Calculated properties

trigonal Cu6Se5Te (P3m1, No. 156), -2% biaxial strain in the (0001) plane by DFT (LDA) (remark: doubtful: the k-mesh, or the interpolation on it, may be too coarse) => N(E) within ~0.4 eV of EF 0.350 states/eV per atom
trigonal Al3Cu2 (P-3m1, No. 164), +0.8% biaxial strain in the (0001) plane by DFT (r2SCAN) => calculated VBM–CBM gap 0.0 eV
tetragonal Co4Si7Ta4 (I4/mmm, No. 139) by DFT-PBE => formation energy from the elements -0.6 eV atom⁻¹
trigonal C2Hf5N4Nb (P-3m1, No. 164) by MACE-MPA-0 (machine-learned potential) => formation energy from the elements -1.5 eV atom⁻¹
orthorhombic Br3Cl3OsRb2 (Fmm2, No. 42) by DFT-PBEsol => N(E) within ~0.2 eV of EF 0.570 states/eV per atom, spin polarisation near the Fermi level -98.84 %, largest single-site spin moment (m_max) 1.301 μB
trigonal BaGa2H2 (P-3m1, No. 164) by r2SCAN+rVV10 => cell volume per atom 17 Å^3/atom [experiment: volume 17.40 Å³/atom (diffraction)]
tetragonal barium dioxide by optB88-vdW => harmonic mean of the directional hole effective masses 3.105 mₑ
δ′-NbN (P63/mmc), started as NiAs type by PET-OMAD-S (machine-learned potential) => cell volume per atom 11 Å^3/atom [experiment: volume 10.55 Å³/atom (diffraction)]
monoclinic La2LuO6Y (P21/c, No. 14), +2% biaxial strain in the (001) plane by DFT-PBE => a 5.979 Å, unit-cell parameter b 6.180 Å, c lattice constant 10.26 Å, mass per unit volume 6.883 g/cc, mean distance to the closest neighbouring atom 2.267 Å, shortest O–X distance (X in the first shell) 2.219 Å
orthorhombic antimony sulfide bromide (Pnma, No. 62), +2% biaxial strain in the (010) plane, other dimensions held by PBE+D3 => harmonic mean of the directional hole effective masses 0.770 mₑ
monoclinic Ag2SiTe3 (Cc, No. 9) by DFT-PBEsol => cell volume per atom 29 Å^3/atom
NbAg2 (P6422), at 4.5 GPa by MACE-MPA-0 (machine-learned potential) => cell volume per atom 18 Å^3/atom